## LaPSe4 in I4_1/acd
hybrid DFT (HSE06) results
calculated bandgap: 2.55 eV

## Ag3PSe4 in I-42m
hybrid DFT (HSE06) results
calculated bandgap: 1.28 eV

## Zn2SnGeAs4 in I-4
hybrid DFT (HSE06) results
calculated bandgap: 0.88 eV

## Be2PH in Cmcm
r2SCAN+rVV10 results
calculated bandgap: 1.75 eV

## Si2As11 in P2/m
DD-r2SCANH with spin-orbit coupling results
calculated bandgap: 0.74 eV

## scandium aluminum nitride ScAl2N3 in Cmc2_1
DD-r2SCANH results
calculated bandgap: 4.84 eV

## ordered Cd0.5Zn0.5Sb in P2_1/c
hybrid DFT (HSE06) results
calculated bandgap: 0.51 eV

## B6O in R-3m, start: r²SCAN
GW (G₀W₀@r2SCAN) results
calculated bandgap: 3.20 eV

## TaSbO4 in P21/c
hybrid DFT (HSE06) results
calculated bandgap: 4.27 eV
measured: TaSbO4 (phase not stated): band gap 3.7 eV (powder)

## beryllium platinum sulfide BePt2S3 in I-4m2
G0W0 with spin-orbit coupling results
calculated bandgap: 1.68 eV

## zinc beryllium selenide Zn2BeSe3 in Cmc2_1
DD-RSH-CAM with spin-orbit coupling results
calculated bandgap: 3.75 eV

## ilmenite-type lithium metaarsenate
G0W0 with spin-orbit coupling results
calculated bandgap: 7.09 eV

## yttrium sulfide fluoride in P-6m2
DD-RSH-CAM with spin-orbit coupling results
calculated bandgap: 3.28 eV

## Y3O4F in C2/c
hybrid DFT (HSE06) results
calculated bandgap: 4.01 eV

## titanium ruthenium germanide Ti2Ru3Ge in P-3m1
DFT (r2SCAN) results
calculated bandgap: 0.31 eV

## barium molybdenum oxide Ba2MoO5 in P2_12_12_1
DD-RSH-CAM with spin-orbit coupling results
calculated bandgap: 5.24 eV

## copper magnesium oxide CuMg3O4 in I4/mcm
r2SCAN+U results
calculated bandgap: 1.05 eV

## Si4As2O11 in P1
G0W0 with spin-orbit coupling results
calculated bandgap: 8.28 eV

## spinel manganese thiochromite
hybrid DFT (HSE06) results
calculated bandgap: 2.20 eV

## calcium mercury selenide Ca2HgSe3 in P-3m1
hybrid DFT (HSE06) results
calculated bandgap: 2.01 eV

## ordered GeSe0.5S0.5 in R3m
hybrid DFT (HSE06) results
calculated bandgap: 0.43 eV
measured: GeSe0.5S0.5 (alloy, Pnma): band gap 1.28 eV (optical absorption)

## K3TaNb2B6O18 in Pc
DFT (r2SCAN) results
calculated bandgap: 4.07 eV

## lead metatantalate in C2/c
hybrid DFT (HSE06) results
calculated bandgap: 4.45 eV

## SrAcGaTiO6 in P4_2/mmc
PBE0 results
calculated bandgap: 5.56 eV

## Li4Al8Nb3VN16 in P2_1
hybrid DFT (HSE06) results
calculated bandgap: 3.09 eV

## Ag2Sc3AsTe4 in R-3m
hybrid DFT (HSE06) results
calculated bandgap: 0.00 eV

## Cu3TaTe4 in Fmm2
hybrid DFT (HSE06) results
calculated bandgap: 1.63 eV

## Li5AsO5 in C2/m
DD-r2SCANH with spin-orbit coupling results
calculated bandgap: 6.48 eV

## strontium zinc oxide in Pnma
hybrid DFT (HSE06) results
calculated bandgap: 3.85 eV
measured: SrZnO2 (Pnma): band gap 3.95 eV (nanostructure, optical absorption edge)

## CaMgSe2 in R-3m
G0W0 with spin-orbit coupling results
calculated bandgap: 4.26 eV

## SrTh2B2O8 in R-3m
hybrid DFT (HSE06) results
calculated bandgap: 4.95 eV

## copper zinc gallium sulfide CuZn2GaS4 in I-4
DD-r2SCANH with spin-orbit coupling results
calculated bandgap: 2.79 eV